Calculated properties

Calculations on SrZrO3 (Pnma) with PET-MAD-S 1.6 (machine-learned potential) yield a volume per atom of 14 A^3/atom. When SrZrO3 (Pnma) is measured, the volume is 13.79 Å³/atom (diffraction).
Calculations on Fe_Co in FeSi-type cobalt monosilicide (25% Fe) with GGA-PBE yield a total spin moment per cell of 0.976 μ_B and a largest on-site spin moment of 0.418 μ_B.
Calculations on the (010) facet of IrNiGeSi (Pmc21) (17.8 Å film) with GGA-PBEsol yield a surface formation energy of 2.7 J m-2.
With GGA-PBEsol, we obtain for lithium metatantalate (LiTaO3) (R-3c) a highest phonon frequency at q = 0 for the cell used in the calculation of 907.6 1/cm.